At the PET-MAD-S 1.6 (machine-learned potential) level, HgZnSTe (R3m) (at 2 GPa) (remark: without LO-TO splitting) shows a highest zone-center phonon of 302 cm⁻¹.
At the rVV10 level, beta-BiI (remark: without LO-TO splitting) shows a highest zone-center phonon of 123 cm⁻¹. When it is measured, the highest zone-centre phonon is 115 cm⁻¹ (polarised Raman at room temperature).
At the DFT (LDA) level, tetragonal Mg2CuO2Cl2 (I4/mmm, tetragonal) (remark: doubtful: it relaxed to a cell whose proportions differ from the given one's by over 8%; without LO-TO splitting) shows a highest zone-center phonon of 762 cm⁻¹.
At the DFT-PBEsol level, trigonal ordered Hg0.5Zn0.5Te (P3m1, trigonal) (remark: without LO-TO splitting) shows a highest zone-center phonon of 172 cm⁻¹.